Calculated properties

At the PBEsol level, CoAg [Pmmn] (lattice parameters set to AgAl values) shows a magnetic moment of 0.9 μ_B/atom.

At the r2SCAN level, Ti$_3$Ca$_2$BaO$_9$ [Cmmm] (under an applied pressure of 6 GPa) shows a longest O bond length in the first coordination shell of 1.951 angstrom and a relative volume change of -2.940 %.

At the PBEsol level, face-centered cubic Co shows a N(E) within ~0.2 eV of E$_F$ of 1.116 states/eV per atom, an average electron speed at the Fermi level of 3.885 10⁵ m/s, an electron spin polarization in an energy window around E$_F$ of -73.31 %, a G$_{VRH}$ of 120.0 GPa, an E$_{Hill}$ of 309.2 GPa and a C$_{11}$ of 339.8 GPa. Measurements on it find a Young's modulus of 199.7 GPa (β (fcc), 298 K) and a C11 of 225 GPa (298 K). Measurements on Co (ε, hexagonal, P63/mmc) find a shear modulus of 76 GPa.

At the PET-OMat-S+D3(BJ) (machine-learned potential) level, Ir2Pb2O7 [Fd-3m] (+1% biaxial strain in the (111) plane) shows a strain energy E$_s$ of 2.570 meV/atom and an avg. in-plane stress (+ = tension) of 3.235 GPa.

At the MACE-MPA-0 (machine-learned potential) level, Nb$_2$WHfO$_8$ [Pmmm] (remark: doubtful: it relaxed to a cell whose proportions differ from the given one's by over 8%) shows a G$_{VRH}$ of 59.75 GPa and an E$_{Hill}$ of 162.3 GPa.

At the GLLB-SC level, TiCu$_4$S$_4$ [I$\bar{4}$2m] ((001) biaxial strain, ε = -4.5%) shows a m$_e$* of 0.85 mₑ.

According to PBEsol, Sn$_4$S$_7$Se [R3m] has a lattice parameter along the a axis of 7.394 angstrom, a lattice constant c of 17.90 angstrom, a ρ of 4.576 g cm⁻³, an average distance from each atom to its closest neighbor of 2.583 angstrom, a shortest Se–neighbor distance in the first coordination shell of 2.689 angstrom and a longest Se bond length in the first coordination shell of 2.689 angstrom.

According to PBE+D3(BJ), ScCuF$_2$Br$_2$ [P4mm] (lattice parameters set to CuScF$_2$Cl$_2$ values) has a N(E) within ~0.2 eV of E$_F$ of 0.160 states/eV per atom.